First-principles data

[TASK] ZrTiSnS6 in R3, sheet, thickness of 2 layers (remark: doubtful: the cells may differ in a second way, such as a distortion that only some of them made, so their differences needn't come from the stated change): VBM depth below vacuum = 6.98 eV
[PBEsol] VCu2 in I4/mmm: Debye temperature derived from elastic moduli = 400.8 K
[HSE06] K3YCl6 in R-3: lattice parameter a = 7.843 Å, length of lattice vector c = 18.84 Å
[SevenNet-l3i5 (machine-learned potential)] MgNi4As2 in P42/mnm: softest optical mode frequency at q = 0 (negative if unstable) = 55.04 1/cm
[optB86b-vdW] Rh2AgSi in P4/mmm, (110) face, t_film = 8.1 Å (remark: doubtful: it includes the strain energy of another functional's geometry): surface energy σ = 1.89 J/m2
[r2SCAN+SOC] Mg4La2PtAg in Amm2, (010) face, t_film = 11.0 Å: density of states within about 0.2 eV of the Fermi energy = 0.666 states/eV per atom
[HSE06] HfSnPtSe6, sheet: lattice parameter a = 6.473 Å, separation of the outermost nuclei along the surface normal = 3.020 Å
[r2SCAN+D3(BJ)] TaMoS2Se2 in P2/m, sheet, 1 layer: cleaving energy = 0.46 J/m2
[HISS] Y2AuAg3 in P4mm: density of states within about 0.4 eV of the Fermi energy = 0.273 states/eV per atom
[PBEsol+DMFT] CaCo2SiP in I4mm, (100) surface, 5.7 Å film: calculated bandgap energy = 0.00 eV
[r2SCAN] Na3MoO3F3 in R3, neutral Na vacancy defect (VNa) (site 2 of 3), 30-atom simulation cell: calculated largest spacing between adjacent energy levels near the Fermi level = 4.168 eV, calculated HOMO-LUMO gap = 0.000 eV
[PBEsol] LaFeCN in P4/nmm: incompressibility = 201 GPa
[r2SCAN] La6GeTe5 in C2/m, (010) face, t_film = 13.5 Å: density of states within about 0.2 eV of the Fermi energy = 0.610 states/eV per atom
[r2SCAN] GeSi5 in P-6m2, As-on-Si substitution (AsSi) (site 2 of 5), 1-in-40 replacement: lattice parameter a = 3.866 Å, length of lattice vector c = 19.10 Å, avg. dopant–NN distance (4 neighbors) = 2.461 Å, volume change per atom = 0.310 %
[HSEsol] HfTa5Mo6 in Immm, (001) face, t_film = 20.4 Å (remark: doubtful: it includes the strain energy of another functional's geometry): surface energy σ = 3.13 J/m2
[sX-LDA] SiBiTe3 in R-3, sheet, 1-layer slab: calculated direct gap E_g,dir = 2.077 eV [lab value: bulk SiBiTe3 (R-3): band gap = 0.25 eV (infrared absorption edge)]
[PBEsol] BaSr2Ca3 in P4/mmm, Mg-on-Sr substitution (MgSr), 1-in-8 replacement: density of states within about 0.4 eV of the Fermi energy = 1.404 states/eV per atom
[SevenNet-l3i5 (machine-learned potential)] CsCu5Se3 in Pmma, (100) surface, 14.9 Å film: surface energy σ = 0.27 J/m2
[HISS] CaAl4 in I4/mmm, (100) surface, 6.4 Å film: calculated bandgap energy = 0.00 eV
[LDA] K2NaScF6, (100) film, thickness of about 12 Å, with substitution of the outermost F by H: calculated direct gap E_g,dir = 2.937 eV
[HSE06] Sn2Ge3 in C2/m: density of states within about 0.4 eV of the Fermi energy = 0.049 states/eV per atom
[r2SCAN] In3Ga2AsNSb3 in P1: volume per atom = 26.5 Å^3/atom
[PBEsol] Cs2ScAgF6 in Fm-3m, (110) face, t_film = 12.6 Å: conduction band minimum below the vacuum level = 3.24 eV
[r2SCAN+rVV10+SOC] Pt2AgS4 in I41/amd, Br substituting for S, 1 in 16 (remark: doubtful: it includes the strain energy of another functional's geometry): energy of substitution = 0.39 eV